DFT results

rhombohedral LiHNb$_2$O$_6$ [R3] (external pressure of 3 GPa) was studied in PBEsol, where its calculated smallest direct gap equals 3.194 eV.
cubic AlN (aluminum nitride) [Fm$\bar{3}$m] was studied in PBEsol, where its calculated smallest direct gap equals 5.756 eV. Experiment gives AlN (F-43m) a smallest direct gap of 5.93 eV (film, spectroscopic ellipsometry).
α-tin monosulfide was studied in LDA (VWN), where its calculated smallest direct gap equals 0.979 eV. In the lab, SnS (Pnma) shows a smallest direct gap of 1.39 eV (alpha-SnS, orthorhombic Pnma, single crystal, 27 K, spectroscopic ellipsometry).
monoclinic SnGe$_3$SSe$_3$ [Pm] was studied in PBEsol, where its calculated smallest direct gap equals 0.777 eV.
monoclinic In$_2$YAlN$_4$ [Pm] was studied in PBE, where its calculated smallest direct gap equals 0.910 eV.
InGaO3 [R-3] (+0.5% biaxial strain in the (0001) plane) was studied in GLLB-SC, where its calculated smallest direct gap equals 3.797 eV. In the lab, unstrained InGaO3 (β-Ga2O3 type, C2/m) shows a band gap of 3.3 eV (approximate).
tetragonal CaTiO$_3$ (calcium titanate) [P4mm] was studied in HSE06, where its calculated smallest direct gap equals 4.504 eV. As measured, CaTiO3 (orthorhombic perovskite, Pnma) has a smallest direct gap of 3.5 eV (Gamma-Gamma, approximate).
Y2O2Te [I4/mmm] (+1% biaxial strain in the (001) plane) was studied in PBE, where its calculated smallest direct gap equals 2.223 eV.
trigonal W$_2$S$_3$Se [P3m1] ((0001) in-plane biaxial strain of +1%) was studied in PBE+D3(BJ), where its calculated smallest direct gap equals 1.296 eV.
Within rev-vdW-DF2, hexagonal MoSeTe [P$\bar{6}$m2] is found to have a calculated smallest direct gap of 0.597 eV.
monoclinic Sb$_2$O$_5$ (antimony(V) oxide) [P2$_1$/c] (+1.6% biaxial strain parallel to (100), zero out-of-plane strain) was studied in HSE06, where its calculated smallest direct gap equals 1.665 eV.
hexagonal AlBN$_2$ [P$\bar{6}$m2] was studied in GW (G₀W₀@PBEsol), where its calculated smallest direct gap equals 3.988 eV.